Simulation summary

rutile-type magnesium hydride by Boltzmann equation in r2SCAN -> share of the lattice thermal conductivity that is tunnelling between modes at 300 K by the Boltzmann equation in r2SCAN 0.0 %, mean lattice thermal conductivity in r2SCAN at 300 K 37.6 W/(m K), ratio of the best direction's lattice thermal conductivity to the worst's at 300 K by the Boltzmann equation in r2SCAN 1.46, lattice thermal conductivity in its worst direction at 300 K by the Boltzmann equation in r2SCAN 32.61 W/(m K), mean width of the phonons, as a share of their frequency, at 300 K by the Boltzmann equation in r2SCAN 0.9 %
RbSbB2O6 (#9) by Boltzmann equation in r2SCAN -> share of the lattice thermal conductivity that is tunnelling between modes at 300 K by the Boltzmann equation in r2SCAN 18 %, mean lattice thermal conductivity in r2SCAN at 300 K 1.94 W/(m K), ratio of the best direction's lattice thermal conductivity to the worst's at 300 K by the Boltzmann equation in r2SCAN 1.73, lattice thermal conductivity in its worst direction at 300 K by the Boltzmann equation in r2SCAN 1.55 W/(m K), mean width of the phonons, as a share of their frequency, at 300 K by the Boltzmann equation in r2SCAN 3.8 %
layered LiRhO2 by r²SCAN -> share of the lattice thermal conductivity that is tunnelling between modes at 300 K by the Boltzmann equation in r2SCAN 5 %, ratio of the best direction's lattice thermal conductivity to the worst's at 300 K by the Boltzmann equation in r2SCAN 2.93, lattice thermal conductivity in its worst direction at 300 K by the Boltzmann equation in r2SCAN 2.77 W/(m K), mean width of the phonons, as a share of their frequency, at 300 K by the Boltzmann equation in r2SCAN 6.1 %, lattice thermal conductivity in its best direction at 300 K by the Boltzmann equation in r2SCAN 8.13 W/(m K), free path beyond which half of the heat is carried at 300 K by the Boltzmann equation in r2SCAN 7.8 nm
calcium zinc phosphide CaZn2P2 (#164) by Boltzmann equation in r2SCAN -> share of the lattice thermal conductivity that is tunnelling between modes at 300 K by the Boltzmann equation in r2SCAN 2 %, mean lattice thermal conductivity at 300 K by the Boltzmann equation in r2SCAN 6.33 W/(m K), ratio of the best direction's lattice thermal conductivity to the worst's at 300 K by the Boltzmann equation in r2SCAN 1.47, lattice thermal conductivity in its worst direction at 300 K by the Boltzmann equation in r2SCAN 4.82 W/(m K), mean width of the phonons, as a share of their frequency, at 300 K by the Boltzmann equation in r2SCAN 2.4 %, lattice thermal conductivity in r2SCAN at 300 K in grains of 50 nm 3.2 W/(m K) [expt.: thermal conductivity 3.3 W/(m K) (295 K, experimental lattice thermal conductivity)]
GaB2P3O12 (#5) by Boltzmann equation in r2SCAN -> share of the lattice thermal conductivity that is tunnelling between modes at 300 K by the Boltzmann equation in r2SCAN 3 %, mean lattice thermal conductivity at 300 K by the Boltzmann equation in r2SCAN 11.49 W/(m K), ratio of the lattice thermal conductivity in r2SCAN at 300 K in the best direction to that in the worst 1.4, lattice thermal conductivity in r2SCAN at 300 K in the worst direction 9.85 W/(m K), mean width of the phonons, as a share of their frequency, in r2SCAN at 300 K 1.0 %
barium yttrium magnesium oxide BaY2MgO5 (#71) by Boltzmann equation in r2SCAN -> share of the lattice thermal conductivity that is tunnelling between modes at 300 K by the Boltzmann equation in r2SCAN 13 %, mean lattice thermal conductivity in r2SCAN at 300 K 3.9 W/(m K), ratio of the best direction's lattice thermal conductivity to the worst's at 300 K by the Boltzmann equation in r2SCAN 1.52, lattice thermal conductivity in its worst direction at 300 K by the Boltzmann equation in r2SCAN 3.09 W/(m K), mean width of the phonons, as a share of their frequency, at 300 K by the Boltzmann equation in r2SCAN 3.9 %
orthorhombic CaTiO3 (Pnma) by r²SCAN -> share of the lattice thermal conductivity that is tunnelling between modes at 300 K by the Boltzmann equation in r2SCAN 42 %, ratio of the best direction's lattice thermal conductivity to the worst's at 300 K by the Boltzmann equation in r2SCAN 1.15, lattice thermal conductivity in its worst direction at 300 K by the Boltzmann equation in r2SCAN 2.94 W/(m K), mean width of the phonons, as a share of their frequency, at 300 K by the Boltzmann equation in r2SCAN 6.1 %, lattice thermal conductivity in its best direction at 300 K by the Boltzmann equation in r2SCAN 3.38 W/(m K), free path beyond which half of the heat is carried at 300 K by the Boltzmann equation in r2SCAN 1.5 nm
LaOF (F-43m), temperature: 300 by r²SCAN -> share of the lattice thermal conductivity that is tunnelling between modes at 300 K by the Boltzmann equation in r2SCAN 3 %, share of the heat-carrying phonons' scattering that is by four-phonon collisions at 300 K by the Boltzmann equation in r2SCAN 6 %
Ho2CF2 (P-3m1) by Boltzmann equation in r2SCAN -> share of the lattice thermal conductivity that is tunnelling between modes at 300 K by the Boltzmann equation in r2SCAN 4 %, mean lattice thermal conductivity in r2SCAN at 300 K 6.7 W/(m K), ratio of the best direction's lattice thermal conductivity to the worst's at 300 K by the Boltzmann equation in r2SCAN 1.61, lattice thermal conductivity in its worst direction at 300 K by the Boltzmann equation in r2SCAN 4.77 W/(m K), mean width of the phonons, as a share of their frequency, in r2SCAN at 300 K 2.6 %
defect pyrochlore sodium antimonate by r²SCAN -> share of the lattice thermal conductivity that is tunnelling between modes at 300 K by the Boltzmann equation in r2SCAN 14 %, ratio of the best direction's lattice thermal conductivity to the worst's at 300 K by the Boltzmann equation in r2SCAN 1.00, lattice thermal conductivity in its worst direction at 300 K by the Boltzmann equation in r2SCAN 3.77 W/(m K), mean width of the phonons, as a share of their frequency, in r2SCAN at 300 K 3.6 %, lattice thermal conductivity in its best direction at 300 K by the Boltzmann equation in r2SCAN 3.77 W/(m K), free path beyond which half of the heat is carried at 300 K by the Boltzmann equation in r2SCAN 28.4 nm
double perovskite Sr2HoSbO6 by Boltzmann equation in r2SCAN -> share of the lattice thermal conductivity that is tunnelling between modes at 300 K by the Boltzmann equation in r2SCAN 11 %, mean lattice thermal conductivity in r2SCAN at 300 K 3.53 W/(m K), ratio of the best direction's lattice thermal conductivity to the worst's at 300 K by the Boltzmann equation in r2SCAN 1.10, lattice thermal conductivity in its worst direction at 300 K by the Boltzmann equation in r2SCAN 3.39 W/(m K), mean width of the phonons, as a share of their frequency, in r2SCAN at 300 K 2.5 %
titanium pyroarsenate (#15) by Boltzmann equation in r2SCAN -> share of the lattice thermal conductivity that is tunnelling between modes at 300 K by the Boltzmann equation in r2SCAN 7 %, mean lattice thermal conductivity at 300 K by the Boltzmann equation in r2SCAN 6.59 W/(m K), ratio of the best direction's lattice thermal conductivity to the worst's at 300 K by the Boltzmann equation in r2SCAN 1.45, lattice thermal conductivity in its worst direction at 300 K by the Boltzmann equation in r2SCAN 5.63 W/(m K), mean width of the phonons, as a share of their frequency, at 300 K by the Boltzmann equation in r2SCAN 1.7 %, lattice thermal conductivity in r2SCAN at 300 K in grains of 20 nm 3.0 W/(m K)
rhabdophane-type samarium phosphate by Boltzmann equation in r2SCAN -> share of the lattice thermal conductivity that is tunnelling between modes at 300 K by the Boltzmann equation in r2SCAN 6 %, mean lattice thermal conductivity in r2SCAN at 300 K 4.2 W/(m K), ratio of the best direction's lattice thermal conductivity to the worst's at 300 K by the Boltzmann equation in r2SCAN 1.79, lattice thermal conductivity in its worst direction at 300 K by the Boltzmann equation in r2SCAN 3.32 W/(m K), mean width of the phonons, as a share of their frequency, in r2SCAN at 300 K 1.7 % [expt.: SmPO4 (P21/c): thermal conductivity 2.87 W/(m K) (polycrystal, 298 K, from thermal diffusivity)]
Rb2Li2HfSe4 (C2/m) by r²SCAN -> share of the lattice thermal conductivity that is tunnelling between modes at 300 K by the Boltzmann equation in r2SCAN 8 %, ratio of the best direction's lattice thermal conductivity to the worst's at 300 K by the Boltzmann equation in r2SCAN 2.34, lattice thermal conductivity in its worst direction at 300 K by the Boltzmann equation in r2SCAN 0.98 W/(m K), mean width of the phonons, as a share of their frequency, at 300 K by the Boltzmann equation in r2SCAN 2.7 %, lattice thermal conductivity in its best direction at 300 K by the Boltzmann equation in r2SCAN 2.29 W/(m K), free path beyond which half of the heat is carried at 300 K by the Boltzmann equation in r2SCAN 17.1 nm
spinel CdRh2O4 by Boltzmann equation in r2SCAN -> share of the lattice thermal conductivity that is tunnelling between modes at 300 K by the Boltzmann equation in r2SCAN 2 %, mean lattice thermal conductivity in r2SCAN at 300 K 25.2 W/(m K), ratio of the best direction's lattice thermal conductivity to the worst's at 300 K by the Boltzmann equation in r2SCAN 1.00, lattice thermal conductivity in its worst direction at 300 K by the Boltzmann equation in r2SCAN 25.24 W/(m K), mean width of the phonons, as a share of their frequency, at 300 K by the Boltzmann equation in r2SCAN 0.5 %
half-Heusler ThPtSn by Boltzmann equation in r2SCAN -> share of the lattice thermal conductivity that is tunnelling between modes at 300 K by the Boltzmann equation in r2SCAN 2 %, mean lattice thermal conductivity in r2SCAN at 300 K 4.09 W/(m K), ratio of the best direction's lattice thermal conductivity to the worst's at 300 K by the Boltzmann equation in r2SCAN 1.00, lattice thermal conductivity in its worst direction at 300 K by the Boltzmann equation in r2SCAN 4.09 W/(m K), mean width of the phonons, as a share of their frequency, at 300 K by the Boltzmann equation in r2SCAN 1.2 %
lithium calcium nitride LiCaN (#62) by Boltzmann equation in r2SCAN -> share of the lattice thermal conductivity that is tunnelling between modes at 300 K by the Boltzmann equation in r2SCAN 4 %, mean lattice thermal conductivity at 300 K by the Boltzmann equation in r2SCAN 9.01 W/(m K)
potassium scandium oxide KScO2 (#166) by Boltzmann equation in r2SCAN -> share of the lattice thermal conductivity that is tunnelling between modes at 300 K by the Boltzmann equation in r2SCAN 2 %, mean lattice thermal conductivity in r2SCAN at 300 K 9.95 W/(m K), ratio of the best direction's lattice thermal conductivity to the worst's at 300 K by the Boltzmann equation in r2SCAN 1.58, lattice thermal conductivity in its worst direction at 300 K by the Boltzmann equation in r2SCAN 7.18 W/(m K), mean width of the phonons, as a share of their frequency, at 300 K by the Boltzmann equation in r2SCAN 1.9 %
NdVO4 (I41/amd) by Boltzmann equation in r2SCAN -> share of the lattice thermal conductivity that is tunnelling between modes at 300 K by the Boltzmann equation in r2SCAN 3 %, mean lattice thermal conductivity in r2SCAN at 300 K 9.23 W/(m K), ratio of the best direction's lattice thermal conductivity to the worst's at 300 K by the Boltzmann equation in r2SCAN 1.33, lattice thermal conductivity in its worst direction at 300 K by the Boltzmann equation in r2SCAN 8.32 W/(m K), mean width of the phonons, as a share of their frequency, in r2SCAN at 300 K 1.9 %
strontium lanthanum bromide SrLaBr5 (#176) by Boltzmann equation in r2SCAN -> share of the lattice thermal conductivity that is tunnelling between modes at 300 K by the Boltzmann equation in r2SCAN 43 %, mean lattice thermal conductivity in r2SCAN at 300 K 0.72 W/(m K), ratio of the best direction's lattice thermal conductivity to the worst's at 300 K by the Boltzmann equation in r2SCAN 1.18, lattice thermal conductivity in its worst direction at 300 K by the Boltzmann equation in r2SCAN 0.68 W/(m K), mean width of the phonons, as a share of their frequency, at 300 K by the Boltzmann equation in r2SCAN 4.5 %
alpha-aluminium fluoride (#167) by r²SCAN -> share of the lattice thermal conductivity that is tunnelling between modes at 300 K by the Boltzmann equation in r2SCAN 3 %, ratio of the lattice thermal conductivity in r2SCAN at 300 K in the best direction to that in the worst 1.4, lattice thermal conductivity in r2SCAN at 300 K in the worst direction 18.18 W/(m K), mean width of the phonons, as a share of their frequency, in r2SCAN at 300 K 1.0 %, lattice thermal conductivity in its best direction at 300 K by the Boltzmann equation in r2SCAN 25.54 W/(m K), free path beyond which half of the heat is carried at 300 K by the Boltzmann equation in r2SCAN 12.6 nm
SmThN2Br (#10) by Boltzmann equation in r2SCAN -> share of the lattice thermal conductivity that is tunnelling between modes at 300 K by the Boltzmann equation in r2SCAN 2 %, mean lattice thermal conductivity at 300 K by the Boltzmann equation in r2SCAN 5.94 W/(m K), ratio of the lattice thermal conductivity in r2SCAN at 300 K in the best direction to that in the worst 4.0, lattice thermal conductivity in r2SCAN at 300 K in the worst direction 2.26 W/(m K), mean width of the phonons, as a share of their frequency, in r2SCAN at 300 K 1.0 %
LiSrAl3N4 (P-1) by Boltzmann equation in r2SCAN -> share of the lattice thermal conductivity that is tunnelling between modes at 300 K by the Boltzmann equation in r2SCAN 9 %, mean lattice thermal conductivity at 300 K by the Boltzmann equation in r2SCAN 6.72 W/(m K), ratio of the lattice thermal conductivity in r2SCAN at 300 K in the best direction to that in the worst 1.4, lattice thermal conductivity in r2SCAN at 300 K in the worst direction 5.84 W/(m K), mean width of the phonons, as a share of their frequency, in r2SCAN at 300 K 0.9 %
rhodium uranium oxide Rh2UO6 (#136) by r²SCAN -> share of the lattice thermal conductivity that is tunnelling between modes at 300 K by the Boltzmann equation in r2SCAN 1 %, ratio of the best direction's lattice thermal conductivity to the worst's at 300 K by the Boltzmann equation in r2SCAN 1.12, share of the heat-carrying phonons' scattering that is by four-phonon collisions at 300 K by the Boltzmann equation in r2SCAN 3 %
SrBiO2Cl (#63) by Boltzmann equation in r2SCAN -> share of the lattice thermal conductivity that is tunnelling between modes at 300 K by the Boltzmann equation in r2SCAN 5 %, mean lattice thermal conductivity in r2SCAN at 300 K 3.04 W/(m K), ratio of the best direction's lattice thermal conductivity to the worst's at 300 K by the Boltzmann equation in r2SCAN 5.18, lattice thermal conductivity in its worst direction at 300 K by the Boltzmann equation in r2SCAN 0.97 W/(m K), mean width of the phonons, as a share of their frequency, at 300 K by the Boltzmann equation in r2SCAN 3.0 %
Ba2LaGaO5 (Ama2) by Boltzmann equation in r2SCAN -> share of the lattice thermal conductivity that is tunnelling between modes at 300 K by the Boltzmann equation in r2SCAN 42 %, mean lattice thermal conductivity in r2SCAN at 300 K 1.31 W/(m K), ratio of the best direction's lattice thermal conductivity to the worst's at 300 K by the Boltzmann equation in r2SCAN 1.08, lattice thermal conductivity in its worst direction at 300 K by the Boltzmann equation in r2SCAN 1.27 W/(m K), mean width of the phonons, as a share of their frequency, at 300 K by the Boltzmann equation in r2SCAN 4.9 %
matlockite-type strontium chlorofluoride by r²SCAN -> share of the lattice thermal conductivity that is tunnelling between modes at 300 K by the Boltzmann equation in r2SCAN 5 %, ratio of the best direction's lattice thermal conductivity to the worst's at 300 K by the Boltzmann equation in r2SCAN 1.88, lattice thermal conductivity in its worst direction at 300 K by the Boltzmann equation in r2SCAN 2.05 W/(m K), mean width of the phonons, as a share of their frequency, at 300 K by the Boltzmann equation in r2SCAN 2.3 %, lattice thermal conductivity in its best direction at 300 K by the Boltzmann equation in r2SCAN 3.86 W/(m K), free path beyond which half of the heat is carried at 300 K by the Boltzmann equation in r2SCAN 8.7 nm
KGaSi (P63/mmc) by Boltzmann equation in r2SCAN -> share of the lattice thermal conductivity that is tunnelling between modes at 300 K by the Boltzmann equation in r2SCAN 1 %, mean lattice thermal conductivity at 300 K by the Boltzmann equation in r2SCAN 8.93 W/(m K), ratio of the best direction's lattice thermal conductivity to the worst's at 300 K by the Boltzmann equation in r2SCAN 4.92, lattice thermal conductivity in its worst direction at 300 K by the Boltzmann equation in r2SCAN 2.47 W/(m K), mean width of the phonons, as a share of their frequency, at 300 K by the Boltzmann equation in r2SCAN 0.7 %, lattice thermal conductivity in r2SCAN at 300 K in grains of 50 nm 5.5 W/(m K)
strontium platinum rhodium oxide SrPtRh2O6 (#15) by r²SCAN -> share of the lattice thermal conductivity that is tunnelling between modes at 300 K by the Boltzmann equation in r2SCAN 3 %, ratio of the lattice thermal conductivity in r2SCAN at 300 K in the best direction to that in the worst 7.8, lattice thermal conductivity in r2SCAN at 300 K in the worst direction 3.12 W/(m K), mean width of the phonons, as a share of their frequency, in r2SCAN at 300 K 0.6 %, lattice thermal conductivity in its best direction at 300 K by the Boltzmann equation in r2SCAN 24.48 W/(m K), free path beyond which half of the heat is carried at 300 K by the Boltzmann equation in r2SCAN 35.7 nm
Ba2SrWO6 (P21/c), temperature: 300 by r²SCAN -> share of the lattice thermal conductivity that is tunnelling between modes at 300 K by the Boltzmann equation in r2SCAN 45 %, share of the heat-carrying phonons' scattering that is by four-phonon collisions at 300 K by the Boltzmann equation in r2SCAN 28 %
orthorhombic strontium cerate by r²SCAN -> share of the lattice thermal conductivity that is tunnelling between modes at 300 K by the Boltzmann equation in r2SCAN 21 %, ratio of the best direction's lattice thermal conductivity to the worst's at 300 K by the Boltzmann equation in r2SCAN 1.07, share of the heat-carrying phonons' scattering that is by four-phonon collisions at 300 K by the Boltzmann equation in r2SCAN 19 %
lithium hexafluoroarsenate (#148) by Boltzmann equation in r2SCAN -> share of the lattice thermal conductivity that is tunnelling between modes at 300 K by the Boltzmann equation in r2SCAN 17 %, mean lattice thermal conductivity at 300 K by the Boltzmann equation in r2SCAN 1.93 W/(m K)